Calculated properties

the (211) PbO surface (space group Im-3, cubic) was studied in r2SCAN meta-GGA, where its surface energy equals 0.25 J m⁻².
Within r2SCAN meta-GGA, the (010) Fe5GeSi2 surface (space group Cmcm, orthorhombic) is found to have an electron work function of 4.88 eV.
In experiments on GaO(OH) (Pnma), the band gap is 4.9 eV (nanostructure, UV-vis absorption). Within HSE06 hybrid DFT, GaO(OH) (space group P63mc) is found to have a calculated smallest direct band-gap energy Eg,dir of 5.45 eV.
Within r2SCAN meta-GGA, KGdHfO4 (space group Cmcm, orthorhombic) is found to have a B0 of 149 GPa.
KErTe2 (space group R-3m, rhombohedral) was studied in r²SCAN+rVV10, where its calculated density equals 5.60 g/cm³ and its decomposition energy ΔEd (compound minus competing phases) equals -156 meV/atom.
Within r2SCAN meta-GGA, YCo4Ga (space group Cmmm) is found to have a formation energy from the elements of -0.24 eV/atom.
Ti2NbN3 (space group P4/nmm) was studied in r2SCAN meta-GGA, where its calculated density equals 6.42 g/cm³, its decomposition energy ΔEd (compound minus competing phases) equals 80 meV/atom, its crystal binding energy relative to isolated atoms equals 6.68 eV/atom and its DOS(EF) equals 0.46 per eV per atom.
Within band alignment in G0W0 (on r²SCAN's bands), the (11-22) CaAl12Si4O27 surface (space group P-3, trigonal) is found to have an E_vac − E_VBM (G0W0, lowest-energy surface) of 10.10 eV and a G0W0 electron affinity of the most stable surface of 0.92 eV.
LaZnAsO (space group P6_3mc, hexagonal) was studied in r2SCAN meta-GGA, where its volume per atom equals 19.6 Å³/atom.
Within r2SCAN meta-GGA, the (111) CaNi7Pt56 surface (space group Fm-3m, cubic) (remark: on the CaNi3Pt12 side of (111), O next to Ca and Pt, H to Pt) is found to have a r2SCAN dissociative adsorption energy of H2O (adjacent fragments) of -0.78 eV.
the (01-12) ZnMnF6 surface (space group R-3, rhombohedral) was studied in r²SCAN+rVV10, where its VBM depth below vacuum (semi-local functional) equals 9.76 eV and its EA (semi-local DFT) equals 6.74 eV.
Within r²SCAN+rVV10, the (011) Ba2In2Se5 surface (space group Pna2_1, orthorhombic) (remark: perhaps lowered by a distortion) is found to have a surface energy of 0.57 J m⁻².